Computed values

| Crystal | Space group | Case | Method | Remark | Result | experiment |
|---|---|---|---|---|---|---|
| wurtz-stannite MgCu$_2$SiSe$_4$ | - | -4.5% uniaxial strain parallel to [100] | PET-OMat-S (machine-learned potential) | - | volume per atom 22.1 Å3/atom | unstrained MgCu2SiSe4 (Pmn21): volume = 21.98 Å³/atom (293 K, diffraction) |
| LuTaO4 | Pnc2 | - | r2SCAN+rVV10 | doubtful: it relaxed to a cell whose proportions differ from the given one's by over 8% | lowest zone-centre optic mode frequency (negative when imaginary) 61.33 cm⁻¹ | - |
| InAlSb2 | Cm | +1.5% biaxial strain in the (010) plane, other dimensions held | optB88-vdW | doubtful: the gap is so narrow that the bands may be inverted | direction-averaged hole mass m$_h$ (harmonic mean) 0.058 m_e | - |
| CoZnO$_2$ | No. 8 | (001) biaxial strain, ε = -1% | DFT (PBEsol) | - | total magnetic moment per atom 0.75 μB per atom | - |
| ZrMoSn$_2$S$_4$Se$_4$ | No. 156 | - | LAK | doubtful: it includes the strain energy of another functional's geometry | ΔE$_f$ -0.68 eV atom⁻¹ | - |
| WTiS$_2$Se$_2$ | No. 156 | - | PBE+D3(BJ) | - | ΔE$_f$ -0.93 eV atom⁻¹ | - |
| Au$_3$TaSe$_2$Te$_2$ | No. 35 | - | PET-OMat-S (machine-learned potential) | - | G$_H$ 13.78 GPa; polycrystalline Young's modulus (Hill) 35.16 GPa; ν (Hill average) 0.276; longitudinal wave speed c$_L$ in a polycrystal 2.365 km/s; aggregate shear-wave velocity V$_S$ 1.316 km/s; Debye characteristic temperature from elastic data 139.0 K | - |
| TiSiC2 | P3m1 | P3m1 order with 12% unlike pairs | DFT (PBE) | - | theoretical band-gap energy 0.69 eV | - |
| CaCo$_2$P$_2$ | No. 139 | - | PET-OMat-S (machine-learned potential) | - | ΔE$_f$ -0.87 eV atom⁻¹ | - |
| WAg | No. 65 | - | DFT (PBE) | - | lowest zone-centre optic mode frequency (negative when imaginary) -55.70 cm⁻¹ | - |
| VSSe | P-6m2 | on the lattice of NbSSe | DFT (LDA) | - | total magnetic moment per atom 0.18 μB per atom | - |
| Cu2PbNP | P4/mmm | - | DFT (PBE) | without LO-TO splitting | top zone-centre optical mode 565 cm⁻¹ | - |
| Ce$_3$ZrO$_8$ | No. 15 | (010) biaxial strain, ε = +3.6% | DFT (PBEsol) | - | volume per atom 13.4 Å3/atom | - |
| NaAsSSe | No. 160 | - | revPBE+D3(BJ) | - | effective mass of electrons 0.18 m_e | - |
| zinc silicon nitride (ZnSiN$_2$) | No. 160 | - | PET-OMAD-S+D3(BJ) (machine-learned potential) | - | second-order elastic constant C$_{44}$ 74.00 GPa | - |
| GaAlN$_2$ | No. 31 | - | DFT (PBE) | doubtful: it includes the strain energy of another functional's geometry | ΔE$_f$ -0.93 eV atom⁻¹ | - |
| Li2BiNbO6 | R-3 | - | SevenNet-0 (machine-learned potential) | - | G$_H$ 57.98 GPa; polycrystalline Young's modulus (Hill) 144.1 GPa; second-order elastic constant C$_{11}$ 172.0 GPa; second-order elastic constant C$_{12}$ 47.58 GPa; second-order elastic constant C$_{13}$ 60.33 GPa; second-order elastic constant C$_{33}$ 158.5 GPa | - |
| NiAl2In | P2/m | +1.2% biaxial strain in the (001) plane | DFT (PBE) | - | mean in-plane stress (negative in compression) 1.565 GPa | - |
| Mn2Co4GeSb | R-3m | -3% biaxial strain in the (0001) plane | DFT (PBEsol) | - | electronic DOS in a window of about ±0.2 eV centered on the Fermi energy 0.669 states/eV per atom; spin polarization P close to the Fermi level -24.46 %; maximum local spin moment 2.964 Bohr magnetons | - |
| Ga$_7$AlAs$_6$Sb$_2$ | No. 6 | - | MACE-MPA-0 (machine-learned potential) | - | volume per atom 25.2 Å3/atom | - |
| LaNi$_4$Cu | No. 187 | +1.5% [0001] uniaxial strain, lateral dimensions fixed | DFT (LDA) | doubtful | total magnetic moment per atom 0.00 μB per atom | - |
| NiAuSn$_8$ | No. 21 | - | DFT (PBEsol) | - | volume per atom 23.5 Å3/atom | - |
| BiSb$_3$Te$_6$ | No. 8 | (100) biaxial strain, ε = +1% | PBE+D3(BJ) | - | distance from Sb to its farthest first-shell neighbor 3.297 angstrom; strain perpendicular to the (100) plane -1.072 % | - |
| TiCoSi$_4$ | No. 38 | - | DFT (LDA) | - | ΔE$_f$ -0.38 eV atom⁻¹ | - |